Calculated properties

According to DFT-r2SCAN, HNaO9Si3Sr2 [P-1] has an average volume per atom of 13.2 A^3/atom.
In experiments on K2C2O4 (Pbam), the volume is 14.35 Å³/atom (diffraction). According to r²SCAN+rVV10, K2C2O4 (dipotassium oxalate) [Pbam] has an average volume per atom of 13.8 A^3/atom.